{"compound": "antimony telluroiodide", "space_group": "C2/m", "method": "r²SCAN+D3", "unit-cell edge length a [Å]": 13.894, "cell parameter along the b axis [Å]": 4.254, "unit cell dimension c [Å]": 9.380, "unit-cell angle β [degrees]": 129.12, "observed": "a = 13.698, b = 4.229, c = 9.191 Å (monoclinic, single crystal, single-crystal XRD, on the paper's own axes)"}
{"compound": "chromium monosilicide", "space_group": "P2_13", "method": "r²SCAN+D4", "unit-cell edge length a [Å]": 4.602, "observed": "a = 4.629 Å (B20 (FeSi type), X-ray diffraction)"}